First-principles data

compound; space group; functional; result; measured
Mg3Te2Se; Imm2; HSE06; calculated smallest direct gap 3.08 eV; -
orthorhombic MgAl2GeN4; Pmn21, No. 31; HSE06; "calculated smallest direct gap 4.87 eV; calculated fundamental gap including spin–orbit effects 4.87 eV; ρ_calc 3.90 g/cm³; energy relative to the most stable decomposition products 6 meV atom⁻¹"; -
As2S; Cmcm; HSE06; calculated smallest direct gap 0.70 eV; -
tetragonal TiSnO3; I4/m, No. 87; r2SCAN; calculated smallest direct gap 1.57 eV; -
CsPbBi; C2221; r2SCANh; "calculated smallest direct gap 1.55 eV; ρ_calc 6.85 g/cm³; energy relative to the most stable decomposition products -61 meV atom⁻¹"; -
Sr2AgO3; Cmcm; HSE06; "calculated smallest direct gap 1.97 eV; calculated fundamental gap including spin–orbit effects 1.93 eV"; -
tetragonal Ba11CdTe4O24; I41/a, No. 88; HSE06; calculated smallest direct gap 4.66 eV; -
Na4Tl4Al6Si6O24BrF; P23; HSE06; calculated smallest direct gap 5.39 eV; -
KZnAl2P3; Ama2; HSE06; calculated smallest direct gap 1.28 eV; -
tetragonal InGaN2; I-42d, No. 122; HSE06; calculated smallest direct gap 1.53 eV; In0.5Ga0.5N (alloy, wurtzite, P63mc): band gap 1.75 eV (film, 295 K, optical absorption)
CsInO2; P41212; r2SCAN+rVV10; calculated smallest direct gap 2.50 eV; -
rhombohedral YOF; R-3m, No. 166; HSE06; calculated smallest direct gap 6.64 eV; band gap 7.2 eV (powder)
Ruddlesden–Popper Sr3Sn2O7; Cmc21, No. 36; HSE06; calculated smallest direct gap 4.26 eV; -
trigonal KGaSnSi4P2; P3m1, No. 156; HSE06; calculated smallest direct gap 0.66 eV; -
monoclinic SrCaLuInTe4; P2/m, No. 10; HSE06; calculated smallest direct gap 1.69 eV; -
Tl4AgGaTe4; I222; HSE06; "calculated smallest direct gap 1.44 eV; calculated fundamental gap including spin–orbit effects 0.66 eV"; -
triclinic La3Sc(BO3)4; P-1, No. 2; r2SCAN; calculated smallest direct gap 4.98 eV; -
CsRbGa2TaO5(AsO4); P212121; r2SCAN; calculated smallest direct gap 4.23 eV; -
NaMo3Tc3Te3Se3S2; R3; HSE06; calculated smallest direct gap 1.71 eV; -
triclinic CuNi3O7; P-1, No. 2; HSE06; calculated smallest direct gap 0.21 eV; -
rhombohedral TlScSe2; R-3m, No. 166; HSE06; calculated smallest direct gap 2.00 eV; -
ScGaO3; R3c; r2SCAN; calculated smallest direct gap 4.73 eV; -
monoclinic TlPbAl3SiO8; Pc, No. 7; r2SCAN; calculated smallest direct gap 4.50 eV; -
tetragonal Sn(BF4)2; I-4, No. 82; HSE06+D3; "calculated smallest direct gap 6.88 eV; ρ_calc 3.33 g/cm³; energy relative to the most stable decomposition products 9 meV atom⁻¹"; -